Computed values

formula	symmetry	system	functional	remark	result	experiment
AgIn3P2Te2	P-4m2, No. 115	-	r²SCAN	-	a 4.324 Å; lattice parameter c 12.68 Å	-
LuB2C2	P4/mbm, No. 127	-	r²SCAN	-	a 5.307 Å; lattice parameter c 3.453 Å	a = 5.321, c = 3.447 Å (neutron powder diffraction)
Bi2FeAlO6	R-3, No. 148	Co substitutional on Fe (Co_Fe), 1/4 substitution	r²SCAN	not the ground state	a 5.524 Å; lattice parameter c 13.14 Å; average bond length at the dopant site (6 nearest neighbors) 2.029 Å; volume change per atom -0.299 %	-
ζ′-Au5Sn	-	Ti substitutional on Au (Ti_Au) (next to 9 Au and 3 Sn), 1/20 substitution	PBEsol	-	a 5.086 Å; lattice parameter c 14.33 Å; average bond length at the dopant site (12 nearest neighbors) 2.896 Å; volume change per atom -0.213 %	-